LDA predicts that CdSnBe2Te4 (C2) has a computed VBM–CBM gap of 0.19 eV.
HSE06 gives vacancy-ordered double perovskite Rb2SeBr6 a computed VBM–CBM gap of 2.66 eV.
HSE06 gives Ti3C2Si MAX phase ([11-20], [0001] shear strain component = +0.75%) a computed VBM–CBM gap of 0.00 eV. In the lab, unstrained Ti3C2Si (P63/mmc) shows a band gap of 0 eV (a metal, no gap).
HSE06 gives RbAg2TlSe2 (P-3m1) (P-3m1 order with 62% unlike pairs) a computed VBM–CBM gap of 1.19 eV.
r²SCAN+rVV10 predicts that Mo4Co2NiAg (Pmm2) (using the Mo4Co2CuNi cell parameters) has a computed VBM–CBM gap of 0.00 eV.
HSE06 predicts that AgPbSeF (P4/nmm) (biaxially strained by +2% in the (001) plane) has a computed VBM–CBM gap of 1.94 eV.
AM05 predicts that CaO (Pm-3m) (at 2 GPa) has a computed VBM–CBM gap of 2.70 eV. Measurements on CaO (Fm-3m) at ambient pressure find a band gap of 7.03 eV.
TASK predicts that silver pyrosilicate (Ag6Si2O7) (C2/m) has a computed VBM–CBM gap of 1.02 eV.